With r²SCAN+rVV10, we obtain for Rb2Mn3S4 (Ibam) an electron effective mass m_n* (density of states) of 6.6 m_0, a N_c at 300 K of 4.2e+20 per cm³, an energy offset of the next same-spin conduction band of 0.01 eV, a m_h* of 3.9 m_0, a hole DOS effective mass of 6.1 m_0 and an effective density of states in the valence band at 300 K of 3.8e+20 per cm³.
With r2SCAN, we obtain for CsK2Mg3H9 (R-3m) a m_e* of 0.43 m_0.
With r2SCAN, we obtain for Na4BiPu3S8 (R-3m) a magnetization M of 0.9 μ_B/atom.
With r2SCAN, we obtain for RbNpTaO6 (Imma) a magnitude of the spin contribution to the neptunium magnetic moment in the presence of SOC of 0.94 μ_B.
Calculations on Sr6AlSb2 (P-62m) with r²SCAN+rVV10 yield a plasma frequency ω_p of 1.07 eV, a v_F,rms of 2.10 ×10⁵ m/s, a ρλ of 115 ×10⁻¹⁶ Ω m², a minimum plasma frequency of 1.04 eV, a maximum plasma frequency of 1.08 eV and a figure of merit ρλ along the optimal transport axis of 114 ×10⁻¹⁶ Ω m².
Calculations on modified-fluorite RuO2 with r2SCAN yield an elastic constant C11 of 451 GPa, an elastic constant C12 of 175 GPa and an elastic constant C44 of 175 GPa. In experiments on it, the C44 is 144 GPa (Brillouin scattering).
Calculations on Rb2PuO4 (I4/mmm) with r²SCAN+U yield an electron occupation of the 4p subshell per rubidium atom of 5.9, an occupied Rb 4p band center relative to the valence band maximum of -10.06 eV, an electron occupation of the 6d subshell per plutonium atom of 1.7, an occupied Pu 6d band center relative to the valence band maximum of -3.56 eV, an electron occupation of the 5f subshell per plutonium atom of 4.7 and an occupied Pu 5f band center relative to the valence band maximum of -2.17 eV.
Calculations on C8H6N2S3 (P2_1/c) with r²SCAN+rVV10 yield an electron occupation of the 2p subshell per carbon atom of 2.6, an occupied C 2p band center relative to the valence band maximum of -5.63 eV, an electron occupation of the 1s subshell per hydrogen atom of 0.6, an occupied H 1s band center relative to the valence band maximum of -7.15 eV, an electron occupation of the 2p subshell per nitrogen atom of 3.7 and an occupied N 2p band center relative to the valence band maximum of -6.53 eV.
Calculations on Cs4Pa3UO12 (Im-3m) with r²SCAN shifted to the HSE06 gap yield a direct optical absorption onset E_onset at 10 μm⁻¹ of 5.84 eV, an α_direct at λ = 589 nm of 0.00 per μm and a limiting efficiency of a 0.5-micrometre-thick solar cell based on the direct absorption spectrum of 0.0 %.
Calculations on La5Ir2In (I4/mcm) with r2SCAN (remark: elastically unstable) yield a calculated density of 8.36 g/cc.
With r2SCAN, we obtain for LaMoO4F (C2/m) an E_above_hull of 29 meV atom⁻¹, a cohesive energy per atom of 6.16 eV per atom and a calculated density of 4.05 g/cc.
Calculations on Ca2InBiN (P4/mmm) with r2SCAN yield a ρλ product along the least favorable axis of 45.6 ×10⁻¹⁶ Ω m².
With r2SCAN, we obtain for Y6ZrS8 (Fm-3m) (remark: metallic, and in good metals electrons carry most of the heat) a Pugh ratio (K/G) of 1.77, a speed of sound (longitudinal) of 5.92 km/s, a shear-wave speed c_s of 3.36 km/s, an average sound velocity of 3.74 km/s, a Debye temperature T_D of 398 K and a theoretical minimum κ_L of 0.90 W/m-K.
Calculations on La3Rh2Ga3 (P-62m) with r2SCAN yield an enthalpy of formation of -0.7 eV per atom.
Calculations on Sr3LaCo4O12 (Pm) with HSE06 yield a maximum magnitude of the atomic-sphere moment μ(Co) of 0.98 μ_B and a maximum magnitude of the atomic-sphere moment μ(O) of 0.10 μ_B.
Calculations on C10H10N4O (P-1) with r²SCAN+rVV10 yield a m_e* of 25.00 m_0.
With r2SCAN, we obtain for BaMgPtGe2 (I-4m2) an enthalpy of formation of -0.7 eV per atom.
With r2SCAN, we obtain for half-Heusler LiCdAs a B_0 of 52 GPa.
With HSE06, we obtain for CaMgNp2O8 (Cmmm) a calculated minimum vertical gap between the valence and conduction bands of 3.30 eV.
With r²SCAN+rVV10, we obtain for C16H14N2O10 (P-1) a volume of 9 Å³/atom. Experimentally, it has a volume of 10.25 Å³/atom (298 K, diffraction).
With r2SCAN, we obtain for Ca4MgZn (P4/mmm) an average atomic basin volume of calcium from Bader analysis of 21.2 Å^3, an average atomic basin volume of magnesium from Bader analysis of 62.0 Å^3 and an average atomic basin volume of zinc from Bader analysis of 49.5 Å^3.
Calculations on BaCu2Si (Pmmn) with r2SCAN yield a dip position in the reflection spectrum of 400 nm and a reflectance at the local minimum of the reflection spectrum of 37 %.
With r²SCAN+U, we obtain for CrVO3 (P1) an effective mass of electrons at an angle of 2° to the crystallographic a axis of 4.8 m_0 and an electron effective mass m* along a direction tilted 17° from the reciprocal axis b* of 18 m_0.
Calculations on Ge2ON2 (Cc) with r2SCAN yield an electron mass 10° off the c-axis of 0.28 m_0, an electron mass parallel to the b-axis of 0.34 m_0 and a conduction-band effective mass 10° off the bc-plane normal of 0.39 m_0.